{"compound": "β-cristobalite SiO2", "space_group": "I-42d", "method": "PBEsol", "lowest optical phonon frequency at Γ (imaginary shown as negative) [cm-1]": 123.6}
{"compound": "8H-SiC", "space_group": "P63mc", "system": "started as P63mc (form 1)", "method": "PET-OMat-S (machine-learned potential)", "remark": "doubtful: the k-mesh, or the interpolation on it, may be too coarse", "mean phonon thermal conductivity κph at a temperature of 300 K [W/m-K]": 308.6, "c-axis component of the lattice thermal conductivity tensor at 300 K [W/m-K]": 220.2, "average lattice thermal conductivity of the isotopically pure crystal at 300 K [W/m-K]": 347.3, "measured": "SiC (4H, P63mc): thermal conductivity = 490 W/(m K) (300 K); SiC (6H, P63mc): thermal conductivity = 273 W/(m K) (single crystal, along c, 300 K, semi-insulating)"}
{"compound": "Pt2Al3", "space_group": "P-3m1", "system": "-3% biaxial strain in the (0001) plane", "method": "PBE", "density of states within about 0.2 eV of the Fermi energy [states/eV per atom]": 0.166}
{"compound": "B₂AsN", "space_group": "P4̄m2, no. 115", "method": "PW91", "computed bandgap energy [eV]": 0.00}
{"compound": "platinum monobismuthide (PtBi)", "space_group": "P6₃/mmc, no. 194", "system": "keeping the PtSn lattice", "method": "PBE", "remark": "doubtful", "⟨vF⟩ [10⁵ m/s]": 8.722}
{"compound": "B1 rubidium hydride", "method": "revPBE+D3(BJ)", "atomic volume [Å3/atom]": 27.2, "measured": "volume = 27.35 Å³/atom (298 K, diffraction)"}
{"compound": "hcp magnesium", "system": "(0001) plane strained biaxially by +1.5%", "method": "PBE", "density of states within about 0.2 eV of the Fermi energy [states/eV per atom]": 0.430, "⟨vF⟩ [10⁵ m/s]": 9.507, "orientationally averaged unscreened plasma frequency [eV]": 7.828, "free-carrier plasma energy in the ab plane [eV]": 7.668, "ħω_p,c [eV]": 8.138, "ρ × λ (directional average) [10⁻¹⁶ Ω m²]": 9.462}
{"compound": "half-Heusler NbFeBi", "method": "PBEsol", "directional harmonic mean hole mass ⟨1/mh*⟩⁻¹ [m_0]": 0.947, "shear modulus (VRH average) [GPa]": 62.12, "Young's modulus (Voigt–Reuss–Hill average) [GPa]": 165.4, "C11 [GPa]": 300.7, "C12 [GPa]": 95.43}
{"compound": "titanium molybdenum nitride (TiMoN₂)", "space_group": "P6̄m2, no. 187", "method": "PBEsol", "bulk modulus B [GPa]": 332}
{"compound": "YGaN2", "space_group": "P-4m2", "method": "PET-MAD-S 1.6 (machine-learned potential)", "lowest optical phonon frequency at Γ (imaginary shown as negative) [cm-1]": 177.5}
{"compound": "zircon-type hafnium silicate", "system": "P = 3 GPa", "method": "PBEsol", "bulk modulus B [GPa]": 245}
{"compound": "vacancy-ordered double perovskite cesium tellurium bromide", "space_group": "Fm3̄m, no. 225", "method": "SCAN", "computed bandgap energy [eV]": 2.18, "measured": "optical gap = 1.9 eV (powder, absorption edge)"}
{"compound": "fluorite-type AuGa₂", "method": "revTPSS", "density of states within about 0.2 eV of the Fermi energy [states/eV per atom]": 0.296, "⟨vF⟩ [10⁵ m/s]": 11.57}
{"compound": "B2 TiFe", "system": "keeping the TiRe lattice", "method": "LDA", "C44 [GPa]": 42.22, "largest local spin magnetic moment μ_spin [μ_B]": 0.001, "Poisson's ratio from the Hill-averaged bulk and shear moduli": 0.242, "aggregate compressional wave velocity VP [km/s]": 5.527, "S-wave velocity of the polycrystalline material [km/s]": 3.226, "Debye temperature from elastic constants [K]": 438.8, "measured": "unstrained TiFe (B2 (CsCl type), Pm-3m): C44 = 74.9 GPa (ultrasonic resonance and velocity); unstrained TiFe (CsCl type, Pm-3m): Debye temperature = 529 K (Mossbauer lattice temperature from 78-295 K slope, bare Fe atom mass assumed, 57Fe Mossbauer recoil-free fraction)"}
{"compound": "scandium aluminum nitride (ScAlN₂)", "space_group": "R3m, no. 160", "method": "PBEsol", "formation energy [eV/atom]": -1.50}
{"compound": "CuAu-ordered Ga₂AsP", "space_group": "P4̄m2, no. 115", "method": "PBEsol", "Debye temperature from elastic constants [K]": 377.5}
{"compound": "HfZrN2", "space_group": "P-6m2", "method": "PET-MAD-S 1.6 (machine-learned potential)", "formation energy [eV/atom]": -1.95}
{"compound": "Heusler ScPd2In", "space_group": "Fm-3m", "method": "LDA", "lowest optical phonon frequency at Γ (imaginary shown as negative) [cm-1]": 99.96}
{"compound": "magnesium oxide (MgO)", "system": "(001) plane strained biaxially by +1.2%", "method": "PBEsol", "atomic volume [Å3/atom]": 9.5, "measured": "unstrained MgO (Fm-3m): volume = 9.35 Å³/atom (300 K, diffraction)"}
{"compound": "zinc-blende boron nitride", "method": "LAK", "computed Eg (direct) [eV]": 9.706, "measured": "BN (hexagonal (h-BN), P63/mmc): smallest direct gap = 6.45 eV (film, doped, 300 K, photocurrent excitation spectroscopy)"}
{"compound": "zinc-blende gallium nitride", "space_group": "F4̄3m, no. 216", "method": "PET-OMAD-S (machine-learned potential)", "shear modulus (VRH average) [GPa]": 100.1, "Young's modulus (Voigt–Reuss–Hill average) [GPa]": 253.2, "C11 [GPa]": 260.9, "C12 [GPa]": 138.8, "C44 [GPa]": 139.5, "maximum zone-centre vibrational frequency of the computational cell [cm-1]": 655.8, "measured": "C11 = 285 GPa (4.7 K, picosecond acoustics); GaN (F-43m): Young's modulus = 293 GPa (film, Berkovich nanoindentation), C12 = 149 GPa (film, 515 nm, 295 K, surface Brillouin scattering), C44 = 157.7 GPa (film, 515 nm, 295 K, surface Brillouin scattering); GaN (hexagonal, P63mc): shear modulus = 121 GPa (Voigt average of measured single-crystal stiffnesses)"}
{"compound": "Au2S", "space_group": "Pn-3m", "method": "rSCAN", "atomic volume [Å3/atom]": 24.5, "measured": "volume = 21.09 Å³/atom (diffraction)"}
{"compound": "rhombohedral perovskite potassium niobate", "system": "(0001) plane strained biaxially by -2.25%", "method": "PBE", "strain energy [meV per atom]": 12.01, "⟨σ∥⟩ (tension positive) [GPa]": -6.751}
{"compound": "gamma-TiAl", "space_group": "P4/mmm", "system": "+2% uniaxial strain along [110]", "method": "r2SCAN", "computed bandgap energy [eV]": 0.00, "measured": "unstrained TiAl (phase not stated): band gap = 0 eV (metallic, no gap)"}